compound & space group & system & functional & remark & result & experimental value \\
\hline
Y4ScN5 & I4/m & - & r²SCAN & - & formation enthalpy -2.0 eV per atom & - \\
M-type LuTaO4 & - & - & PBEsol, at the ground state's structure & - & estimated energy separation from the Ce³⁺ 5d state to the conduction band minimum 0.06 eV & - \\
Ba6Tb2Al4O15 & P2/c & - & HSE & 4f levels left out & theoretical energy band gap 5.5 eV & - \\
SrMn2F6 & P-31m & - & r2SCAN+U & - & formation enthalpy -3.4 eV per atom & - \\
Li2VSiO5 & P4/nmm & - & r2SCANh & - & volume per atom 10 Å³ per atom & volume = 9.98 Å³/atom (293 K, diffraction) \\
alpha-ZnP2O6 & - & - & r2SCAN+rVV10 & - & bulk modulus 93 GPa & - \\
Fe7Ni & Im-3m & - & r²SCAN & - & shear modulus 91 GPa; Young's modulus E 235 GPa & - \\
(100)-oriented CsI5 surface & Cmcm & - & r2SCAN+rVV10 & - & ionization potential (IP) 5.9 eV & - \\
Ga7MoSi8O28 & P1 & (010) surface & r²SCAN & - & E_surf 1.1 J m-2 & - \\
InGa2Te3 & C2/m & - & mBJ & - & theoretical minimum direct gap minus fundamental gap with the modified Becke–Johnson potential 0.02 eV & - \\
TbAu6Zn6 & Immm & - & r²SCAN & - & formation enthalpy -0.4 eV per atom & - \\
(0001)-oriented MnCo2Al4 surface & R-3m & - & r²SCAN & - & r²SCAN adsorption energy of C 2.67 eV; adsorption energy of CH3 calculated with the r²SCAN functional 0.00 eV; difference in adsorption energy (C minus CH3) at the r2SCAN level 2.67 eV & - \\
CuFeO3 & R-3 & - & r2SCAN+U & - & formation enthalpy -1.2 eV per atom & - \\
RhCuBe2 & P4/mmm & (110) surface & r²SCAN & - & E_surf 2.4 J m-2 & - \\
(001)-oriented Ce2AlGe6 surface & C2/m & - & r²SCAN & on (001), nearest to Ge & kinetic barrier to dissociative adsorption of H2 gas with the r2SCAN meta-GGA 0.691 eV; r2SCAN transition-state energy for H2 dissociation 0.69 eV & - \\
(102)-oriented Pd5PtSi surface & P4/mmm & - & r²SCAN & - & vacuum work function 4.9 eV & - \\
Rb3CoF6 & Fm-3m & - & HSE & - & theoretical smallest direct gap 5.57 eV & - \\
(221)-oriented Mn3Pt5 surface & Cmmm & - & r²SCAN & - & vacuum work function 5.0 eV & - \\
Mo3C2 & R-3c & argon in an interstitial position (Ar_i) & r²SCAN & with a doubt in its output & binding energy of a single interstitial Ar atom -9.27 eV & - \\
(10-10)-oriented CsTbS2 surface & P6_3/mmc & against: GaAs & band alignment (HSE06, as a correction to r2SCAN+rVV10) & 4f levels left out & HSE06 conduction band offset relative to GaAs 2.25 eV; HSE06 valence band offset (hole barrier) from GaAs -0.63 eV; lower of the HSE06 electron and hole injection barriers from GaAs -0.63 eV & - \\
CsSmZnTe3 & Cmcm & - & the study of doping limits (r2SCAN+rVV10, against HSE06's band edges) & - & depth of the n-type pinning level below the bottom of the conduction band 0.25 eV; p-type Fermi-level pinning energy above the valence-band maximum -0.25 eV; min(n-type doping limit below CBM, p-type doping limit above VBM) -0.25 eV & - \\
KV2Te3 & R-3m & - & r2SCAN+rVV10 & - & mass per unit volume 5.29 g/cm³; decomposition energy (negative if stable) 51 meV per atom; cohesive energy 3.74 eV per atom; DOS at the Fermi level 0.95 per eV per atom & - \\
(100)-oriented Ni4TiGeO8 surface & F-43m & - & the study of adsorption in HSE06+D4 (starting from r2SCAN's structures) & on one of two sides that nearly tie & OH adsorption energy (HSE06+D4) 0.381 eV & - \\
Ba3W2O9 & R-3c & - & r²SCAN & - & shear modulus 26 GPa; Young's modulus E 69 GPa & - \\